Calculated properties

Formula, Space group, measured, Functional, Theoretical bandgap energy [eV]
Zn4Si8O17(BO3)2, P1, -, HSE06 hybrid DFT, 5.78
Bi8SiF6, P1, -, HSE06 hybrid DFT, 0.76
SiOS, C2221, -, HSE06 hybrid DFT, 4.40
Zn2SiS2, Pmn21, -, G0W0 with spin-orbit coupling, 2.01
Hf2O(SO4)3, R-3c, -, HSE06 hybrid DFT, 6.87
MgSiAs2, P41212, MgSiAs2 (I-42d): band gap 1.83 eV, HSE06 hybrid DFT, 1.75
NaAg3Ti2Se6, P1, -, HSE06 hybrid DFT, 1.09
ScTeBr, Pmmn, -, HSE06 hybrid DFT, 1.19
VBO4, I-4, -, DD-RSH-CAM, 6.65
Mg4SiS6, Cc, -, HSE06 hybrid DFT, 3.81
PdGeTe, P213, -, HSE06 hybrid DFT, 0.00
CsSrAsSe4, P212121, -, r2SCAN+rVV10, 1.18
CaLa(O2)2F, Cm, -, r2SCAN meta-GGA, 3.31
delafossite AgTaN2, R-3m, -, HSE06 hybrid DFT, 1.82
LiSiC, P63/mmc, -, HSE06 hybrid DFT, 0.00
Mg4SnGeS6, P-3m1, -, HSE06+D3, 1.62
AgScSe2, P3m1, -, HSE06 hybrid DFT, 2.07
Re3Cu3As4, R-3, -, HSE06 hybrid DFT, 0.27
LaBi2Te4I, P3m1, -, HSE06 hybrid DFT, 1.40
Cu3In2GaSe6, C2, -, HSE06 hybrid DFT, 0.95
AlSb, Pbam, "AlSb (phase not stated): band gap 1.6 eV (indirect, conduction minimum near X)", HSE06 hybrid DFT, 1.56
YSiBrF4, P21/m, -, HSE06 hybrid DFT, 3.05
MnPt3O8, Pmc21, -, HSE06 hybrid DFT, 2.26
LiZnInN2, I212121, -, HSE06 hybrid DFT, 1.06
Mo4BS8Br3, P-6, -, r2SCAN+D3, 1.55
Be4TeO7, P63mc, -, HSE06 hybrid DFT, 4.65
NaCuAl2Te4, I-4, -, DD-RSH-CAM with spin-orbit coupling, 2.62
CdAl2SnN4, Pmn21, -, HSE06 hybrid DFT, 2.50
BiSe, C2/m, -, HSE06+D3, 0.00
La2TaNbO8, Cm, -, DD-r2SCANH with spin-orbit coupling, 5.20
MgGa2SiP4, I-42m, -, HSE06 hybrid DFT, 2.20
TlPb2Br5, I4/mcm, -, HSE06 hybrid DFT, 3.72